Computed values

PBEsol predicts that Ni [Fm-3m] has a density of states within about 0.2 eV of the Fermi level of 1.659 states/eV per atom, a mean Fermi velocity of 2.849 10⁵ m/s, a spin polarisation near the Fermi level of -79.51 %, a largest spin moment on one atom of 0.604 μB and a resistivity times mean free path, ρλ (mean over directions) of 3.911 10⁻¹⁶ Ω m². As measured, Ni (Fm-3m) has an ordered moment of 0.6 μB (fcc, for Ni, 0 K, neutron diffraction). As measured, Ni (Fm-3m) has a product of resistivity and mean free path of 18.3 10⁻¹⁶ Ω m² (film, 295 K, by Fuchs' model, Fuchs-Sondheimer fit of resistivity against thickness).
PBE+SOC gives hcp hafnium a density of states within about 0.2 eV of the Fermi level of 0.801 states/eV per atom.
PBEsol gives LiSbS2 [P4/mmm] an energy of formation of -0.68 eV per atom.
PBE predicts that AlBN2 [Cm] (ε_biax = +0.5% in the (001) plane) has a longest distance from Al to its first shell of neighbours of 2.154 Å and a strain normal to the (001) plane of -0.146 %.
RPBE+D3 predicts that antifluorite Li2Se [Fm-3m] has a lowest optical phonon at the zone centre (negative if imaginary) of 286.8 cm⁻¹, a mean electronic relative permittivity of 4.317, a long-wavelength refractive index (mean over directions) of 2.078 and a birefringence (extraordinary less ordinary index) of 0.000.
PBE+D3(BJ) gives intermetallic AuBi3 [P4/mmm] (pressurized to 2 GPa) a density of states within about 0.2 eV of the Fermi level of 0.456 states/eV per atom and a mean Fermi velocity of 11.06 10⁵ m/s.
PBEsol predicts that InGa2Sb3 [R3] has a density of 5.624 g/cm³, a mean distance to the nearest neighbour of 2.673 Å, a lattice constant a of 7.626 Å, a lattice constant c of 21.80 Å and a mean distance from the Sb site to its 4 nearest neighbours of 2.708 Å.
AM05 gives TiSi [Cmmm] (+0.8% biaxial strain in the (010) plane) a volume of 14.1 Å³ per atom.
EAM (force field) gives intermetallic PdAu [R-3m] (ε_biax = +2.4% in the (0001) plane) a volume of 16.2 Å³ per atom.
LDA predicts that ScCu3S3 (scandium copper sulfide) [R-3] has a computed smallest direct gap of 1.082 eV. Experimentally, ScCu3S3 (trigonal, P-3) has a band gap of 1.86 eV (thermal gap from conductivity).
EAM (force field) predicts that niobium [Im-3m] (pressurized to 3 GPa) has a volume of 17.8 Å³ per atom. Experiment gives Nb (Im-3m) at ambient pressure a volume of 17.98 Å³/atom (diffraction).
PET-OMat-S (machine-learned potential) predicts that Ti [Fm-3m] has a bulk modulus of 86 GPa. In experiments on Ti (α (hcp), P63/mmc), the bulk modulus is 105.1 GPa.
r2SCAN gives TaNb2C3 (tantalum niobium carbide) [Immm] a density of 9.938 g/cm³, a mean distance to the nearest neighbour of 2.230 Å, a lattice constant a of 3.166 Å, a lattice constant b of 4.476 Å, a lattice constant c of 9.501 Å and a mean distance from the C site to its 6 nearest neighbours of 2.239 Å.
SevenNet-l3i5 (machine-learned potential) predicts that rhombohedral cesium germanium trichloride has a volume of 34.7 Å³ per atom.
vdW-DF-cx gives GaVS2Se2 [P-4m2] (ε_biax = -4.5% in the (001) plane) a density of states within about 0.2 eV of the Fermi level of 0.471 states/eV per atom, a spin polarisation near the Fermi level of 57.99 % and a largest spin moment on one atom of 1.014 μB.
PBE gives SnCdF4 [R-3m] an elastic constant C13 of 69.69 GPa, an elastic constant C33 of 115.6 GPa, an elastic constant C44 of 31.34 GPa, a Poisson's ratio (Hill average) of 0.383, a longitudinal speed of sound in a polycrystal of 4.408 km/s and a transverse speed of sound in a polycrystal of 1.918 km/s.
PBE predicts that Ag5LiF6 (silver lithium fluoride) [P-3m1] has a density of 6.572 g/cm³, a mean distance to the nearest neighbour of 2.404 Å, a lattice constant a of 3.152 Å, a lattice constant c of 19.39 Å and a mean distance from the Ag site to its 6 nearest neighbours of 2.505 Å.
r2SCAN+rVV10 gives GdRu2Ge2 (gadolinium ruthenium germanide) [I4/mmm] (ε_biax = -0.5% in the (001) plane) a density of states within about 0.2 eV of the Fermi level of 0.529 states/eV per atom, a spin polarisation near the Fermi level of -4.42 % and a largest spin moment on one atom of 6.832 μB.
PET-OMat-S (machine-learned potential) gives Ba2CdB6O12 [R-3] a volume of 12.8 Å³ per atom.
rSCAN predicts that wurtzite AlSb [P63mc] (-2% biaxial strain in the (10-10) plane) has a computed band gap of 1.10 eV. Measurements on unstrained AlSb (zincblende, F-43m) find a band gap of 1.65 eV.
PBE+D3(BJ) gives ordered Cd0.5Zn0.5SnO2 [P4mm] (at the lattice parameters of MgSn2ZnO4) a mean electron mass of 0.37 electron masses.
r2SCAN gives SnSi2CGe2 [P3m1] a lattice constant a of 3.792 Å, a lattice constant c of 18.86 Å, a density of 4.698 g/cm³, a mean distance to the nearest neighbour of 2.215 Å, a shortest distance from C to its first shell of neighbours of 1.896 Å and a longest distance from C to its first shell of neighbours of 1.902 Å.
LDA predicts that ordered In0.25Ga0.5Al0.25Sb [Pmm2] (ε_biax = -0.8% in the (001) plane) has an energy relative to the unstrained cell of 0.969 meV/atom and a mean in-plane stress, positive in tension of -0.662 GPa.
MACE-MPA-0 (machine-learned potential) gives MnNbSi2 (manganese niobium silicide) [P2_1] (uniaxial [010] strain of +0.8%) an energy relative to the unstrained cell of 0.678 meV/atom and a uniaxial stress, positive in tension of 1.877 GPa.